DFT results

At the PET-OMat-S (machine-learned potential) level, Pt2Al9 (P21/c) (+1.5% biaxial strain in the (001) plane) shows a volume of 17.0 Å³/atom.
At the LAK level, PbSnSSe (R3m) (+0.8% isotropic strain within the (0001) plane) (remark: doubtful: it relaxed to a cell whose proportions differ from the given one's by over 8%) shows a volume of 30.7 Å³/atom.
At the PBE level, NbWCo6 intermetallic (P-6m2) (ferromagnetic (0001) sheets with alternating magnetization) shows a volume of 11.7 Å³/atom.
According to PBE, In2GaAl3N6 (indium gallium aluminum nitride) (Cm) (-0.75% isotropic strain within the (001) plane) has a volume of 12.4 Å³/atom.
At the PBEsol level, In2VPO8 (Amm2) (+2.4% isotropic strain within the (001) plane) shows a volume of 13.2 Å³/atom.
According to PBE, FeIrP (Amm2) (-1% biaxial strain in the (001) plane) has a volume of 12.7 Å³/atom.
At the PBE+D3(BJ) level, SiC (P6_3/mmc) shows a volume of 15.9 Å³/atom. When SiC (51-layer polytype, R3m) is measured, the volume is 10.34 Å³/atom (diffraction).
At the PET-OMat-S (machine-learned potential) level, MnFe3 intermetallic (R-3m) shows a volume of 11.2 Å³/atom.
At the r²SCAN level, Pd (Fm-3m) (at 5 GPa) shows a volume of 14.6 Å³/atom. Measurements on Pd (Fm-3m) at ambient pressure find a volume of 14.71 Å³/atom (diffraction).
According to PBEsol, Sr2ScNbO6 (Amm2) (-3% biaxial strain in the (010) plane) has a volume of 12.8 Å³/atom.
At the PBEsol level, AgIn2Sn2 intermetallic (Fmm2) (at 2 gigapascals) shows a volume of 23.2 Å³/atom.
At the Stillinger-Weber (force field) level, Zn4S3Se (P3m1) (under uniaxial strain of +1% in the [11-20] direction) shows a volume of 20.7 Å³/atom.
According to MS2, In7GaAs8 (indium gallium arsenide) (Pmm2) has a volume of 27.6 Å³/atom.
At the PBEsol level, Li2SiO3 (Cmc2_1) shows a volume of 9.8 Å³/atom. Experiment gives Li2SiO3 (Cmc21) a volume of 9.84 Å³/atom (diffraction).
According to PBE+D3, Ga5P2As3 (R3m) has a volume of 22.5 Å³/atom.
According to PET-MAD-S 1.6 (machine-learned potential), CsGeClI2 (Pmm2) has a volume of 41.0 Å³/atom.